DFT results

In the lab, BP (F-43m) shows a smallest direct gap of 4.25 eV (film, photo- and electroreflectance). Calculations on zinc-blende boron phosphide (space group F4̄3m) (-3% uniaxial strain along [111]) with GW (G₀W₀@PBE) yield a computed Eg (direct) of 3.959 eV.
Calculations on Ga₃As₂Sb (space group I4̄m2) with HSE06 hybrid DFT yield a computed Eg (direct) of 0.895 eV.
When NaSbTe2 (cubic, Fm-3m) is measured, the density is 5.24 g/cm³ (X-ray density, metastable, quenched). Calculations on NaSbTe₂ (space group R3̄m) with DFT (PBEsol) yield a mass per unit volume of 5.367 g/cm3, a mean nearest-neighbour distance of 3.101 angstrom, a lattice parameter a of 4.356 angstrom, a lattice constant c of 22.59 angstrom and an average distance from the Na site to its 6 nearest neighbors of 3.228 angstrom.
With PET-OMAD-S (machine-learned potential), we obtain for GaScAl₂N₄ (space group R3̄m) a lowest Γ-point phonon frequency excluding acoustic modes (imaginary reported as negative) of 129.7 cm^-1, an average lattice thermal conductivity at room temperature of 10.81 W/(m K), a lattice thermal conductivity κ⊥ (normal to c) at room temperature of 12.86 W/(m K), a c-axis κ_lat at room temperature of 6.702 W/(m K) and an average lattice thermal conductivity of the isotopically pure crystal at room temperature of 10.84 W/(m K).